Computed values

Mg5Ge (R32)
functional: GGA-PBE
volume: 21.5 Å³/atom

NiAl7 (Fmmm)
functional: GGA-PBEsol
volume: 15.0 Å³/atom

tetragonal tin(II) fluoride (101), 8.6-Å-thick slab
functional: DFT-LDA
computed smallest direct gap: 3.616 eV

lanthanum dodecaboride (LaB12) (Fm-3m)
functional: PBE+rVV10L
density of states within about 0.4 eV of the Fermi level: 0.087 states/eV per atom

Ti3Nb2CN4 (Cm), substitutional tantalum impurity at the niobium site (next to 2 C and 4 N), doped with 16.7% tantalum
functional: r²SCAN
lattice constant a: 10.15 Å
lattice constant b: 3.059 Å
lattice constant c: 7.513 Å
mean distance from the doped site to its 6 nearest neighbours: 2.175 Å
change in volume per atom: -0.070 %

MoSSe (C2/m), sheet, 1 layer
functional: PBE+D3(BJ)
ionization potential: 5.54 eV

zinc(II) oxide (ZnO), (10-10) face, 11.4-Å-thick slab
functional: GGA-PBE
electron affinity: 4.92 eV
experiment: electron affinity 4.6 eV (single crystal, (10-10) face, sputtered and annealed, extrapolated to time zero after annealing, ARUPS)

CrNbC2 (R-3m), neutral vacancy on the carbon sublattice, 28-site supercell
functional: r²SCAN+rVV10
density of states within about 0.4 eV of the Fermi level: 0.385 states/eV per atom
spin polarisation near the Fermi level: 28.38 %
net spin moment of the cell: 13.49 μB
largest spin moment on one atom: 2.299 μB

In3GaP4 (P-43m)
functional: DFT-LDA
volume: 23.4 Å³/atom

InC (Fm-3m), neutral interstitial indium, In-rich case, periodic cell with 32 atoms
functional: PET-OMAD-S (machine-learned potential)
formation energy: 3.55 eV

InCl, sheet
functional: vdW-DF-cx
electron affinity: 2.53 eV

Al2PAs (11-20) (R3m), 17.8-Å-thick slab
functional: PW91
ionization potential: 5.37 eV

Ba2CaMoO6 (Fm-3m), (110) surface, 9.0 Å film
functional: r²SCAN
ionization potential: 5.38 eV

MoPBr, sheet
functional: DFT-LDA
remark: doubtful
electron affinity: 3.48 eV

YZrPt2 (Amm2)
functional: GGA-PBEsol
volume: 19.9 Å³/atom

Zn3S2Se (P3m1)
functional: GGA-PBEsol
lattice constant a: 3.852 Å
lattice constant c: 18.92 Å

In2AlP3 (P3m1), neutral Al vacancy, 24-atom cell, from the pure elements
functional: vdW-DF-C09
remark: doubtful
formation energy: 4.48 eV

zinc-blende boron phosphide (110), 6.4-Å-thick slab
functional: HSE
computed band gap: 1.47 eV
experiment: bulk BP (zinc blende, F-43m): band gap 2.0 eV

cesium iodide (CsI), (001)-oriented slab, approximately 12 Å thick, with Rb on the outermost Cs sites
functional: rSCAN
computed smallest direct gap: 4.264 eV

TaNbCr4 (P63mc)
functional: r²SCAN
volume: 13.7 Å³/atom

cubic Laves phase HfFe2, substitutional cobalt impurity at the iron site, substituted fraction x = 1/16
functional: GGA-PBE
lattice constant a: 6.990 Å
mean distance from the doped site to its 6 nearest neighbours: 2.474 Å
change in volume per atom: -0.098 %

Cd2SSe (11-20) (R-3m), 7.8-Å-thick slab
functional: r²SCAN
electron affinity: 4.79 eV

Ga4PAs3 (Pm)
functional: WC
computed widest gap near the Fermi level: 0.598 eV
computed gap between filled and empty levels: 0.598 eV
experiment: Ga4PAs3 (alloy, F-43m): band gap 1.72 eV (film, photoluminescence)

CSi5 (P3m1)
functional: GGA-PBEsol
density of states within about 0.4 eV of the Fermi level: 0.107 states/eV per atom